{"compound": "Si5C", "space_group": "Imm2", "system": "(100) face, d_slab = 7.1 Å", "method": "SCAN", "remark": "doubtful: it includes the strain energy of another functional's geometry", "E_surf [J/m^2]": 1.49}
{"compound": "SrGa4", "space_group": "I4/mmm", "method": "DFT-PBEsol", "atomic volume [Å³/atom]": 20.9, "lab value": "volume = 21.19 Å³/atom (diffraction)"}
{"compound": "GaZnAlO4", "space_group": "R3m", "system": "neutral Ga-on-Al antisite, 28-atom cell", "method": "DFT-PBEsol", "computed maximum bandgap in the neighbourhood of the Fermi energy [eV]": 1.762, "computed energy separation between the highest filled and lowest empty states [eV]": 1.762}
{"compound": "double perovskite Ba2ZnMoO6", "method": "DFT-PBE", "atomic volume [Å³/atom]": 13.7}
{"compound": "tetragonal LaC2", "space_group": "I4/mmm", "method": "DFT-PBE", "electronic DOS in a window of about ±0.2 eV centered on the Fermi energy [states/eV per atom]": 0.348, "⟨v_F⟩ [10⁵ m/s]": 7.131}
{"compound": "ZrMoS3Te", "space_group": "P3m1", "system": "I substituting for S (site 3 of 6), 16.7% I", "method": "PBE+D3(BJ)", "unit cell dimension a [angstrom]": 3.469, "cell length c [angstrom]": 25.34, "mean dopant-site bond length (CN = 3) [angstrom]": 2.815, "atomic volume change ΔΩ/Ω_0 [%]": 5.461}
{"compound": "Li2Sc2Te3Se", "space_group": "R3m", "method": "PET-OMat-S+D3(BJ) (machine-learned potential)", "formation energy per atom [eV atom⁻¹]": -1.00}
{"compound": "InGaCuO4", "space_group": "R3m", "system": "neutral V_O defect (next to 1 Ga), 28 atoms per supercell", "method": "DFT-PBE", "displacement d_max of the most displaced host atom [angstrom]": 0.451}